Computed values

tetragonal InZn₃Ca in No. 107 by DFT (LDA) -> density of states within about 0.2 eV of the Fermi level 0.425 states/eV per atom
Rb2TeSeS4 in P1, -1.2% uniaxial strain along [001] by hybrid DFT (HSE06) -> computed smallest direct gap 2.102 eV, hole mass (harmonic mean over directions) 1.586 m_e, energy relative to the unstrained cell 0.148 meV/atom, uniaxial stress, positive in tension -0.135 GPa
tetragonal AlNaSe₂ in No. 122, -1.6% uniaxial strain parallel to [110] by hybrid DFT (HSE06) -> mean transverse strain 0.734 %
tetragonal CoAu₂Nb in No. 123 by SevenNet-0 (machine-learned potential) (remark: doubtful: it relaxed to a cell whose proportions differ from the given one's by over 8%; without LO-TO splitting) -> highest zone-center phonon frequency 176 cm⁻¹
hexagonal RuZr₃Hf₃Sb₂ in No. 189 by TPSS (remark: doubtful: it includes the strain energy of another functional's geometry) -> formation energy -0.6 eV per atom
cubic IrCuCs₂Cl₆ in No. 225 by SevenNet-l3i5 (machine-learned potential) (remark: without LO-TO splitting) -> highest zone-center phonon frequency 264 cm⁻¹
orthorhombic SnCu₂Te₃ in No. 44, +1.5% isotropic strain within the (010) plane by optB88-vdW -> density of states within about 0.2 eV of the Fermi level 0.229 states/eV per atom, energy relative to the unstrained cell 3.605 meV/atom, mean in-plane stress, positive in tension 1.149 GPa
MgAl2O4 in R3m, -1.2% uniaxial strain along [11-20] by hybrid DFT (HSE06) -> volume 9 Å³ per atom [measured: unstrained MgAl2O4 (Fd-3m): volume = 9.42 Å³/atom (diffraction)]
tetragonal CuPt₂Mo in No. 139 by MACE-MPA-0 (machine-learned potential) -> formation energy -0.2 eV per atom
tetragonal GaPtMg in No. 107 by DFT (r2SCAN) -> lattice constant a 3.331 Å, lattice constant c 8.505 Å, density 10.18 g/cm³, mean distance to the nearest neighbour 2.693 Å, shortest distance from Pt to another atom 2.679 Å
Ca2Rh3Pt in R-3m, at 2.5 GPa by DFT (r2SCAN) -> lattice constant a 5.282 Å, lattice constant c 13.10 Å, density 9.193 g/cm³, mean distance to the nearest neighbour 2.797 Å, shortest distance from Pt to its first shell of neighbours 2.663 Å, longest distance from Pt to its first shell of neighbours 2.663 Å
KCaTa2O6 in Cmmm by SevenNet-0 (machine-learned potential) -> shear modulus (Hill average) 77.28 GPa, Young's modulus (Hill average) 200.2 GPa, Poisson's ratio (Hill average) 0.295, longitudinal speed of sound in a polycrystal 6.233 km/s, transverse speed of sound in a polycrystal 3.359 km/s, elastic Debye temperature 474.5 K
hexagonal Mg₂Eu in No. 191 by N12 -> density of states within about 0.4 eV of the Fermi level 1.432 states/eV per atom, spin polarisation near the Fermi level 50.73 %, largest spin moment on one atom 6.713 μB
V3Mn4Si in R-3m, +2% uniaxial strain along [1-100] by PET-OMat-S (machine-learned potential) -> energy relative to the unstrained cell 3.997 meV/atom, uniaxial stress, positive in tension 5.450 GPa
orthorhombic MoWO₅ in No. 51 by DFT-PBEsol -> density of states within about 0.4 eV of the Fermi level 0.459 states/eV per atom
tetragonal Al₂Ga₅Sb₇ in No. 119 by PET-MAD-S 1.6+D3(BJ) (machine-learned potential) -> lowest optical phonon at the zone centre (negative if imaginary) 36.20 cm⁻¹
cubic IrFeTaTi in No. 216 by DFT-PBEsol -> net magnetic moment 0.4 μB per atom
ZrMnIrSn in F-43m, on the lattice of TiMnIrSn by SCAN -> largest spin moment on one atom 0.000 μB
trigonal Pt₂Nb₂Se₅Te₃ in No. 156 by optB88-vdW -> computed band gap 0.0 eV
tetragonal TlMg₅Ag₄ in No. 123, +3% isotropic strain within the (001) plane by DFT (r2SCAN) -> density of states within about 0.2 eV of the Fermi level 0.307 states/eV per atom, mean in-plane stress, positive in tension 1.585 GPa
tetragonal PtVTi₂N in No. 123, -1.5% isotropic strain within the (110) plane by vdW-DF-C09 -> volume 13 Å³ per atom
Ti4CdC2As in P-6m2 by DFT (r2SCAN) -> volume 14 Å³ per atom
orthorhombic PdNiGe₂O₈ in No. 44 by hybrid DFT (HSE06) (remark: doubtful) -> computed smallest direct gap 1.218 eV
Cu3Ni3C2 in R32 by MGGAC -> computed band gap 0.0 eV